First-principles data

stishovite (SiO2) (P42/mnm, no. 136), (110)-oriented surface, t_film = 8.9 Å by r²SCAN+D4 => computed direct gap Eg,dir 4.386 eV [observed: bulk SiO2 (P42/mnm): optical gap = 8.75 eV (single crystal, 290 K, optical absorption threshold)]
Y2ScAlO6 (P-6m2, no. 187), (11-20)-oriented surface, t_film = 7.0 Å by HSE03 => computed direct gap Eg,dir 4.337 eV
TlI (Cmcm), sheet, 1 layer by LDA => computed direct gap Eg,dir 2.582 eV [observed: bulk TlI (Cmcm): band gap = 2.8 eV]
PbSnTe2 (P4/mmm), (110) surface, 6.4 Å film by HSE06 => computed direct gap Eg,dir 1.237 eV
SnSiO4 (I41/amd, no. 141), (110)-oriented surface, t_film = 4.6 Å by HSE06@PBE => computed direct gap Eg,dir 3.230 eV
HfS3 (P21/m, no. 11) by PBE+D3(BJ) => computed direct gap Eg,dir 1.145 eV [observed: HfS3 (monoclinic ZrSe3-type, P21/m): smallest direct gap = 2.3 eV (nanostructure, UV-vis-NIR absorption)]
Na3Bi (Fm-3m, no. 225), (110)-oriented surface, t_film = 16.1 Å by HSE06 (remark: doubtful: the gap is so narrow that the bands may be crossed or inverted) => computed direct gap Eg,dir 0.136 eV [observed: Na3Bi (6-layer polytype, P63/mmc): band gap = 0.07 eV (film, 3 layers, 4.5 K, scanning tunnelling spectroscopy)]
Si (C2/m, no. 12), (001)-oriented surface, film thickness: 11.0 Å, termination: H by HSE06@PBE => computed direct gap Eg,dir 2.022 eV [observed: bulk Si (Fd-3m): smallest direct gap = 3.48 eV]